According to PET-OMAD-S (machine-learned potential), B4PAsSb2 (Cm) has a bulk modulus B of 122 GPa.
According to GGA-PBE, SrAgSeF (P4/nmm) has a formation enthalpy of -2.03 eV/atom.
At the HSE06@PBE level, ZnMg2O3 (P-3m1) (under uniaxial strain of -1% in the [0001] direction) shows a theoretical band gap of 4.76 eV.
At the HSE level, ordered In0.75Ga0.25N (P3m1) (+0.5% isotropic strain within the (0001) plane) shows a theoretical smallest direct gap of 1.003 eV.
According to PBE+D3(BJ), SnSrLi2S4 (I-42m) (under uniaxial strain of +2.4% in the [100] direction) has a theoretical band gap of 2.30 eV. Measurements on unstrained SnSrLi2S4 (tetragonal, I-42m) find a band gap of 3.1 eV.
According to LDA, Al5InN5P (P3m1) has a mass per unit volume of 3.940 g/cm^3, an average nearest-neighbor distance of 1.942 angstrom, a lattice parameter a of 3.065 angstrom, a lattice constant c of 18.17 angstrom and an average of the 4 shortest interatomic distances from the In site of 2.854 angstrom.
At the MACE-MPA-0+D3(BJ) (machine-learned potential) level, ordered AlSb0.25P0.75 (P-43m) (under uniaxial strain of -1% in the [001] direction) shows a volume per atom of 21.9 Å3/atom.
According to GGA-PBE, Zn3Cr2Li3 (P4mm) (+0.5% isotropic strain within the (001) plane) has a net magnetic moment μ of 0.95 μB/atom.
According to r²SCAN, Al3Sc2B3N8 (Pm) (at 4 GPa) has a theoretical band gap of 2.49 eV.
At the GGA-PBEsol level, Hf2ZrMoN4 (P3m1) (-2% biaxial strain in the (0001) plane) shows a relative change in the (0001) interplanar spacing of 1.307 %.
At the MACE-MPA-0 (machine-learned potential) level, FeLiO2 (I41/amd) (remark: doubtful) shows a volume per atom of 9.8 Å3/atom.
At the GGA-PBE level, wurtzite InN (P63mc) (at 3 GPa) shows a theoretical band gap of 0.00 eV. Experiment gives InN (P63mc) at ambient pressure a band gap of 0.7 eV (approximate).
According to CHGNet 0.3.0 (machine-learned potential), marcasite-type RuP2 (remark: without LO-TO splitting) has a highest optical phonon frequency at Γ of 302 cm⁻¹.
At the r²SCAN level, Ni3Y (Pm-3m) shows an elastic stiffness coefficient c12 of 102.6 GPa, an elastic stiffness coefficient c44 of 69.82 GPa, a maximum local spin moment of 0.194 Bohr magnetons, a VRH Poisson's ratio of 0.311, a longitudinal wave velocity of the polycrystalline aggregate of 5.111 km s⁻¹ and a speed of sound (shear waves, polycrystal) of 2.679 km s⁻¹. In experiments on Ni3Y (R-3m), the ordered moment is 0.057 μB (for Ni, neutron diffraction).
At the GGA-PBE level, ordered PbZr0.5Ti0.5O3 (P4mm) shows a volume per atom of 14.2 Å3/atom.
According to HSE06@PBE, TeF4 (P212121) has a theoretical smallest direct gap of 5.229 eV.
According to GGA-PBEsol, a sheet of PtPdAsI has a lattice parameter a of 3.949 angstrom, an average nearest-neighbor distance of 2.537 angstrom, a separation of the outermost nuclei along the surface normal of 3.555 angstrom, a minimum first-shell coordination distance d_min of As of 2.376 angstrom and a longest center-to-vertex distance in the As coordination polyhedron of 2.376 angstrom.
At the GGA-PBE level, rock-salt LiBr (Fm-3m) (+5.4% shear strain between [001] and [110]) shows an average nearest-neighbor distance of 2.756 angstrom, a minimum first-shell coordination distance d_min of Br of 2.756 angstrom and a longest center-to-vertex distance in the Br coordination polyhedron of 2.756 angstrom.
At the r²SCAN level, SnHfSi2O8 (I-4m2) shows a me* of 0.44 m0.
According to Stillinger-Weber (force field), ordered ZnS0.6Se0.2Te0.2 (R3m) has a modulus of rigidity (Hill average) of 36.27 GPa, a modulus of elasticity (Hill average) of 96.93 GPa, an elastic stiffness coefficient c11 of 167.5 GPa, an elastic stiffness coefficient c12 of 84.30 GPa, an elastic stiffness coefficient c13 of 65.17 GPa and an elastic stiffness coefficient c33 of 134.0 GPa.
According to revTPSS, ordered Ge0.5Si0.5O2 (Cc) (-1% isotropic strain within the (100) plane) has an energy difference ΔE with respect to the unstrained lattice of 0.606 meV/atom and an average of the two in-plane principal stresses (tension taken as positive) of -0.288 GPa.
At the r²SCAN+rVV10 level, CaZnGeBi2 (P-6m2) shows a DOS within ~0.2 eV of EF of 0.388 states/eV per atom.
According to r²SCAN, TiTaSi2 (Cmmm) (using the HfTiSi2 cell parameters) (remark: doubtful) has a DOS within ~0.2 eV of EF of 0.504 states/eV per atom.
At the LAK level, Ga2BaH2 (P-3m1) shows a DOS within ~0.2 eV of EF of 0.038 states/eV per atom.